| formula | symmetry | system | experimental value | theory | result |
|---|---|---|---|---|---|
| Rb2La2IrO7 | R-3c | - | - | r²SCAN | field gradient Vzz (Rb) -9.33 ×10²¹ V/m²; field gradient's asymmetry (Rb) 0.00; quadrupole coupling size (Rb) 30.1 MHz; highest NQR line (Rb) 15.1 MHz; field gradient Vzz (La) -9.82 ×10²¹ V/m²; field gradient's asymmetry (La) 0.04 |
| Y3ScSb2 | Immm | - | - | r2SCAN+rVV10 | site moments (Sc) 0.63 μB |
| Rb3Ce2TmS6 | C2/m | - | - | r2SCAN+rVV10 | energy of formation -2.14 eV/atom |
| Cu3TeS | P21/m | - | - | r2SCAN+rVV10 | mean Bader charge (Cu) 0.37 e; mean Bader charge (Te) -0.31 e; mean Bader charge (S) -0.79 e |
| Ba3FeRu2O9 | P63mc | - | - | r2SCAN+U | energy of formation -2.22 eV/atom |
| Cu4Zn3Ga | P4/mmm | - | - | r²SCAN | electrons per atom (filled shells, Cu 3d) 9.8; band centre from the Fermi level (filled shells, Cu 3d) -3.62 eV; electrons per atom (filled shells, Zn 3d) 10; band centre from the Fermi level (filled shells, Zn 3d) -7.89 eV; electrons per atom (filled shells, Ga 4s) 1.4; band centre from the Fermi level (filled shells, Ga 4s) -7.44 eV |
| Ba2CuAl7 | P-4m2 | - | - | r²SCAN | interband ε2 (0.5 eV) 53; interband ε2 (0.75 eV) 36; interband ε2 (1 eV) 26; interband ε2 (1.25 eV) 22; interband ε2 (1.5 eV) 19; interband ε2 (2 eV) 28 |
| Sc2Ni2Cu | C2/c | - | - | r²SCAN | quadrupole coupling size (Ni) 20.8 MHz; highest NQR line (Ni) 11.0 MHz; field gradient Vzz (Cu) -4.19 ×10²¹ V/m²; field gradient's asymmetry (Cu) 0.30; quadrupole coupling size (Cu) 22.3 MHz; highest NQR line (Cu) 11.3 MHz |
| FeNi4Pt3 | Immm | - | - | r²SCAN | electrons per atom (filled shells, Fe 3d) 6.4; band centre from the Fermi level (filled shells, Fe 3d) -3.94 eV; electrons per atom (filled shells, Ni 3d) 8.8; band centre from the Fermi level (filled shells, Ni 3d) -2.15 eV; electrons per atom (filled shells, Pt 5d) 9.0; band centre from the Fermi level (filled shells, Pt 5d) -3.96 eV |
| Mg3MnSe4 | Pmn2_1 | - | - | r2SCAN+rVV10 shifted to the HSE06 gap | refractive index at 589 nm (along a) 2.22; refractive index at 589 nm (along b) 2.22; refractive index at 589 nm (along c) 2.25 |
| Sc4Ir3Ag | R-3m | - | - | r²SCAN | interband ε2 (0.5 eV) 61; interband ε2 (0.75 eV) 33; interband ε2 (1 eV) 57; interband ε2 (1.25 eV) 36; interband ε2 (1.5 eV) 23; interband ε2 (2 eV) 13 |
| Ti4Nb2Mn | C2/m | - | - | r²SCAN | largest spin moment within a sphere 0.42 μB |
| Nb6FeAl2 | P-62m | - | - | r²SCAN | states at the Fermi level 0.60 per eV per atom |
| KLiNbBr6 | C2/c | - | - | HSE | calculated band gap 1.46 eV |
| CuNi3Sn2S8 | Imm2 | 119Sn Mössbauer spectrum | - | r²SCAN | isomer shift against CaSnO3 or SnO2 (Sn) 1.32 mm/s; quadrupole splitting (Sn) 0.32 mm/s; field gradient Vzz (Sn) -3.85 ×10²¹ V/m²; field gradient's asymmetry (Sn) 0.03 |
| K2PbZr3O8 | R3m | - | - | r2SCAN shifted to the HSE06 gap + spin-orbit coupling | refractive index at 589 nm (across c) 2.03; refractive index at 589 nm (along c) 1.87 |
| rhombohedral antimony telluride | R-3m | - | refractive index 9 (trigonal) | r2SCAN+rVV10 shifted to the HSE06 gap | refractive index at 589 nm (across c) 4.75; refractive index at 589 nm (along c) 6.90 |
| C8H11N5 | P-1 | - | - | r2SCAN+rVV10 shifted to the HSE06 gap | refractive index at 589 nm (along a) 1.58; refractive index at 589 nm (at 35° from b) 1.69; refractive index at 589 nm (at 54° from c) 2.02 |
| Hg2Tl6Te3 | P-1 | - | - | r2SCAN+rVV10 | permittivity at 633 nm (ε1) 11; permittivity at 633 nm (ε2) 28 |
| EuAg2 | Imma | - | volume 24.21 Å³/atom (diffraction) | r²SCAN | volume 24.2 Å³/atom |
| Mg9InSn2 | P4/mmm | - | - | r²SCAN | colour CIELAB (L*) 90; colour CIELAB (a*) -1; colour CIELAB (b*) 1; colour CIELAB (C*) 1 |
| Ca2Au2Al3 | C2/m | - | - | r²SCAN | interband ε2 (3 eV) 9.3; interband ε2 (5 eV) 4.8 |
| KPb2P5O15 | Pc | - | - | r2SCAN shifted to the HSE06 gap + spin-orbit coupling | refractive index at long wavelengths 1.72; electronic permittivity 2.97; refractive index at 589 nm 1.75; birefringence at long wavelengths 0.013; birefringence at 589 nm 0.015; Abbe number 43 |
| CaRu2P2 | I4/mmm | - | - | r²SCAN | bulk modulus 104 GPa |